rhombohedral Mg2IrCu3(11-20) surface (R-3m) / GGA-PBEsol / surface energy 1.69 J/m2
LaZn3As3 (Pnma) / r2SCAN+rVV10 (remark: with most of the surface rearranged) / elongation of the equilibrium shape 1.023 / flatness of the equilibrium shape 1.17 / share of the equilibrium shape on its main form of face 41 % / mean surface energy of the equilibrium shape 0.78 J/m² / formation energy of a 5 nm particle -0.579 eV per atom / sphericity of the equilibrium shape 0.91
cubic Hf4Cd2N (Fd-3m) / r2SCAN+rVV10 / net magnetic moment 0.00 μB/atom
monoclinic CaV3O5 (P21/m) / r2SCAN+U / shear modulus 90 GPa / Young's modulus 230 GPa
rhombohedral La9Al5Se21 (R3) / PBEsol ΔSCF, scaled to measurement / estimated energy of Ce³⁺'s lowest 4f-5d absorption 2.96 eV
rhombohedral MgTi3Ni4 (R-3m) / r²SCAN / bulk modulus 144 GPa
Ac2AsTe (Pmmn), neutral Te vacancy, Te-rich / r2SCAN+rVV10 / formation energy 4.49 eV
La6MgSi2 (Immm) / r²SCAN / formation energy -0.41 eV/atom
orthorhombic Hf2Cu2Ga3(041) surface (Cmcm) / r²SCAN / surface energy 1.78 J/m2
scheelite-type LuVO4 / r²SCAN / electronic permittivity by r2SCAN 4.84
GeV3O9 (P4/ncc) / r2SCAN+U / net magnetic moment 0.00 μB/atom
Mg2Al2Po5 (C2) / HSE / calculated least direct gap 1.54 eV / calculated band gap with spin-orbit coupling 0.78 eV